Computed values

La3Pt4Ge2 [C2/m], (110) face, 8.0 Å film by BLYP -> calculated VBM–CBM gap 0.00 eV
CaIn2Ir4Sn4, (001)-oriented film, about 14 Å thick (on the ordered crystal's own axes), with Ge for the outermost Sn by GGA-PBEsol -> calculated VBM–CBM gap 0.00 eV
magnesium dicarbide [P42/mnm], (110) face, 11.1 Å film by HSE -> calculated VBM–CBM gap 3.80 eV
Ta2Nb4CN5 [C2/m] by MS-B86bl -> calculated VBM–CBM gap 0.00 eV
FePt2 [I41/amd], (001) surface, 11.5 Å film by DFT-LDA -> calculated VBM–CBM gap 0.00 eV
Zr4CoPt [P4/mcc], (101) face, 4.1 Å film by HSE -> calculated VBM–CBM gap 0.00 eV
TaSnSe2 [P63/mmc], (11-20) face, 6.8 Å film by rev-vdW-DF2 -> calculated VBM–CBM gap 0.00 eV
RhCu3 [I4/mmm], (100) face, 3.7 Å film by r2SCAN+SOC -> calculated VBM–CBM gap 0.00 eV
WRu2Zn [Fm-3m] by r²SCAN -> calculated VBM–CBM gap 0.00 eV
Ca2HgSn [Fm-3m] by HSE -> calculated VBM–CBM gap 0.24 eV
ZrRhCuIn, (110)-oriented film, about 9 Å thick, with Co for the outermost Cu by vdW-DF3-opt2 -> calculated VBM–CBM gap 0.00 eV
Pt2Cu [Cmcm], (100) face, 3.8 Å film by HSE -> calculated VBM–CBM gap 0.00 eV
Rb2Te5 [C2/m], (001) face, 15.3 Å film by HSE -> calculated VBM–CBM gap 0.92 eV
BaAuSn, (100)-oriented film, about 10 Å thick (on the ordered crystal's own axes), with Pb for the outermost Sn by HSE -> calculated VBM–CBM gap 0.00 eV
Cs2SeF4Cl2 [I4/m], (101) face, 17.4 Å film by HISS+SOC -> calculated VBM–CBM gap 4.35 eV
Au2PdCu3 [P4/mmm] by DFT-LDA -> calculated VBM–CBM gap 0.00 eV
BaZnGe [Cmcm] by HSE -> calculated VBM–CBM gap 0.00 eV
Mg2Cd3Te5 [R3m], (11-20) face, 9.2 Å film by r²SCAN -> calculated VBM–CBM gap 2.26 eV; vs expt.: Cd0.6Mg0.4Te (alloy, F-43m): band gap = 2.35 eV (film, 5 K)
LiLuTe2 [P-3m1], (11-20) face, 8.4 Å film by GGA-PBEsol -> calculated VBM–CBM gap 1.59 eV
Ti3Mo3Al2 [R32] by HSE -> calculated VBM–CBM gap 0.00 eV
TiSi3C4 [Cm] by HSE -> calculated VBM–CBM gap 2.65 eV
Al3B2P4As [Cm], (010) face, 3.6 Å film by PBEsol+D3(BJ) -> calculated VBM–CBM gap 1.63 eV
Ga5P2AsSb2 [Imm2] by SG4 -> calculated VBM–CBM gap 0.15 eV
Zn2GaPN4 [I-4], (100) face, 4.5 Å film by HSEsol -> calculated VBM–CBM gap 1.75 eV